Calculated properties

Q: What does r²SCAN+D4 give for Ti3AlC2 MAX phase?
A: The K0 is 171 GPa.
Measurements on it find a bulk modulus of 156 GPa (MAX phase).

Task: estimate the PBEsol result for orthorhombic TmFeO3.
Answer: volume per atom 10.7 Å3/atom
In the lab, TmFeO3 (Pnma) shows a volume of 11.10 Å³/atom (diffraction).

Task: estimate the RPBE result for V5Si3 in I4/mcm.
Answer: formation energy -0.57 eV atom⁻¹
In experiments on it, the formation enthalpy is -462.2 kJ/mol (tetragonal).

Task: estimate the r²SCAN0 result for Na2MoO4 in Fd-3m.
Answer: volume per atom 13.1 Å3/atom
In the lab, it shows a volume of 13.50 Å³/atom (298 K, diffraction).

Task: estimate the revTPSS result for KInS2 in C2/c.
Answer: a-axis length 11.102 Å, b lattice parameter 11.104 Å, lattice constant c 15.186 Å and interaxial angle β 100.63 degrees

Task: estimate the HSEsol result for YNiAl in P-62m.
Answer: a-axis length 6.920 Å and lattice constant c 3.829 Å
Measurements on YNiAl (P-62m) find a = 7.04, c = 3.84 Å (ZrNiAl type).

Task: estimate the HSE06+D3 result for B2 Cs1 Nb1 O6 in Pmn21, No. 31.
Answer: volume per atom 14.4 Å3/atom
In the lab, it shows a volume of 14.58 Å³/atom (diffraction).

Q: What does B3LYP give for half-Heusler ErPdBi?
A: The a-axis length is 6.735 Å.
Experiment gives it a = 6.595 Å (300 K, powder X-ray diffraction).

Task: estimate the vdW-DF-cx result for sulvanite Cu3NbSe4 in P-43m, No. 215.
Answer: volume per atom 22.0 Å3/atom

Task: estimate the rev-vdW-DF2 result for BaV2O6·H2O in P212121, No. 19.
Answer: a-axis length 7.377 Å, b lattice parameter 8.998 Å and lattice constant c 9.814 Å

Q: What does PBE0 give for SmPd2Al3 in P6/mmm?
A: The formation energy is -1.01 eV atom⁻¹.

Task: estimate the HSE06 result for LiCuVO4 in Imma (on the r2SCAN+rVV10 structure) (remark: on the structure from r²SCAN+rVV10, of the electrons alone, at long wavelengths).
Answer: optical refractive index 2.07 and refractive index anisotropy (Δn) 0.210

Q: What does revTPSS give for SrGeO3 in Pm-3m?
A: The K0 is 180 GPa.
Experiment gives SrGeO3 (Pm-3m) a bulk modulus of 194 GPa (powder X-ray diffraction in a diamond anvil cell).

Task: estimate the PBE0 result for C2 Ca1 K2 O6 in R-3m, No. 166.
Answer: theoretical minimum vertical gap between the valence and conduction bands 6.95 eV

Task: estimate the LAK result for Tl in P63/mmc.
Answer: volume per atom 35.7 Å3/atom
In experiments on it, the volume is 28.57 Å³/atom (297 K, diffraction).

Task: estimate the G₀W₀@r²SCAN, plus r²SCAN's shift by spin-orbit coupling result for defect chalcopyrite ZnIn2Te4 (on the r2SCAN+rVV10 structure).
Answer: theoretical minimum vertical gap between the valence and conduction bands 1.67 eV
Measurements on it find a smallest direct gap of 1.87 eV (reflectivity).

Task: estimate the r²SCAN+rVV10 result for Cu1 Rb1 Se3 Zr1 in Cmcm, No. 63.
Answer: a-axis length 3.891 Å, b lattice parameter 15.067 Å and lattice constant c 10.187 Å
As measured, it has a = 3.895 Å (single crystal, 293 K, single-crystal X-ray diffraction, on the paper's own axes).

Q: What does HSE06+D3 give for Co3 O4 in Fd-3m, No. 227 (remark: D3 may have made this false)?
A: The highest zone-center phonon frequency with LO-TO splitting is 760 cm^-1.

Q: What does r²SCAN+D3 give for L12 Cu3Au in Pm-3m, No. 221?
A: The volume per atom is 12.7 Å3/atom.
Experiment gives it a volume of 13.08 Å³/atom (diffraction).

Task: estimate the vdW-DF-cx result for KTaO3 in Pm-3m.
Answer: orientation-averaged shear modulus G 129 GPa, Young's modulus (isotropic average) 320 GPa, Poisson's ratio (polycrystalline average) 0.235, elastic tensor component C11 452 GPa, elastic tensor component C12 76.1 GPa and elastic tensor component C13 76.1 GPa
Measurements on it find a shear modulus of 124 GPa, a Young's modulus of 316 GPa, a Poisson's ratio of 0.27, a C11 of 393.6 GPa and a C12 of 102.7 GPa (cubic perovskite, single crystal, Brillouin scattering).

Task: estimate the GLLB-SC result for antifluorite Na2Te (on the r2SCAN+rVV10 structure).
Answer: theoretical minimum vertical gap between the valence and conduction bands 4.55 eV

Task: estimate the SCAN result for Bi2 O6 Sr1 in P-31m, No. 162.
Answer: formation energy -1.38 eV atom⁻¹

Task: estimate the r2SCAN result for Se3 Zr1 in P21/m, No. 11 (on the r2SCAN+D4 structure).
Answer: high-frequency dielectric constant ε∞ 9.03

Task: estimate the r²SCANh result for rock-salt KF.
Answer: theoretical minimum vertical gap between the valence and conduction bands 7.93 eV
Measurements on it find a band gap of 10.7 eV (rocksalt).